{"compound": "3R-niobium(IV) sulfide", "system": "2D slab, 5 layers", "method": "rev-vdW-DF2", "theoretical band gap [eV]": 0.00, "observed": "bulk NbS2 (P63/mmc): band gap = 0 eV (a metal, no gap)"}
{"compound": "rhombohedral WSSe", "space_group": "R3m", "method": "DFT-LDA", "theoretical band gap [eV]": 0.77, "observed": "WSSe (R3m): optical gap = 1.84 eV (film, 1 layer, photoluminescence band centre)"}
{"compound": "(101̄0) wurtzite carborundum surface", "system": "10.7 Å film, hydrogen-capped", "method": "HSE06@PBE", "theoretical band gap [eV]": 3.75, "observed": "bulk SiC (2H, P63mc): band gap = 3.2 eV"}
{"compound": "(010) calcium dicarbide-II surface", "space_group": "C2/c", "system": "8.2 Å film", "method": "DFT (PBEsol)", "theoretical band gap [eV]": 1.92}
{"compound": "Mg3SeTe2", "space_group": "C2/m", "method": "HSEsol", "theoretical band gap [eV]": 1.15}
{"compound": "AlInGa2Cu2O8", "space_group": "Pm", "method": "DFT (PBE)", "theoretical band gap [eV]": 0.00}
{"compound": "(100) monoclinic YSc₄N₅ surface", "space_group": "C2/m", "system": "4.6 Å film", "method": "DFT (PBEsol)", "theoretical band gap [eV]": 0.00}
{"compound": "wurtzite AlP", "space_group": "P63mc", "system": "(10-10) surface, 10.0 Å film", "method": "DFT (PBE)", "theoretical band gap [eV]": 1.82, "observed": "bulk AlP (F-43m): band gap = 2.45 eV (300 K)"}
{"compound": "wurtzite ZnO", "space_group": "P63mc", "system": "(10-10) surface, 8.4 Å film", "method": "HSE06@PBE", "theoretical band gap [eV]": 2.67, "observed": "bulk ZnO (adamantine, P63mc): band gap = 3.3 eV (300 K)"}
{"compound": "(001) rock-salt muriate of potash surface", "system": "12.5 Å film", "method": "DFT (PBEsol)", "theoretical band gap [eV]": 5.03, "observed": "bulk KCl (rock salt, Fm-3m): band gap = 8.7 eV (mostly low-temperature values)"}
{"compound": "monoclinic SrHfZn₂Cd₂Sb₄", "space_group": "P2/m", "method": "DFT (PBEsol)", "theoretical band gap [eV]": 0.00}
{"compound": "(010) orthorhombic Ga₂AlAs₃ surface", "space_group": "Imm2", "system": "12.2 Å film", "method": "DFT (PBE)", "theoretical band gap [eV]": 0.97}
{"compound": "(010) marcasite iron ditelluride surface", "system": "18.5 Å film", "method": "DFT (PBEsol)", "remark": "doubtful", "theoretical band gap [eV]": 0.00, "observed": "bulk FeTe2 (Pnnm): band gap = 0.35 eV (electrical transport)"}
{"compound": "triclinic GaBAl₆P₈", "space_group": "P1", "method": "DFT-LDA", "theoretical band gap [eV]": 1.20}
{"compound": "BP", "system": "sheet", "method": "HSE06 hybrid DFT", "theoretical band gap [eV]": 1.34}
{"compound": "hexagonal diamond Sn", "space_group": "P63/mmc", "system": "(0001) surface, 15.1 Å film, hydrogen-capped", "method": "vdW-DF-C09", "theoretical band gap [eV]": 0.00, "observed": "bulk Sn (α (gray tin), Fd-3m): band gap = 0.0 eV (zero-gap)"}